Simulation summary

LiCa3OsO6 (R-3c, no. 167) / B3LYP / Os spin moment 1.39 μ_B [experiment: ordered moment 2.2 μB (for Os, neutron powder diffraction)]
CsOs2O6 (Fd-3m, no. 227) / rVV10 / Os spin moment 0.00 μ_B
β-pyrochlore RbOs2O6 / optB88-vdW / Os spin moment 0.00 μ_B
rutile OsO2 / PBE+D3 / Os spin moment 0.00 μ_B
NaOsO3 (Pnma) / DFT-PBE / Os spin moment 0.76 μ_B [experiment: ordered moment 1 μB (perovskite, for Os)]
β-pyrochlore KOs2O6 / SCAN / Os spin moment 0.60 μ_B
hexagonal Laves phase YOs2 / DFT-PBE / Os spin moment 0.00 μ_B
hexagonal Laves phase LaOs2 / rev-vdW-DF2 / Os spin moment 0.00 μ_B
ScOs2 (P63/mmc, no. 194) / B3LYP / Os spin moment 0.24 μ_B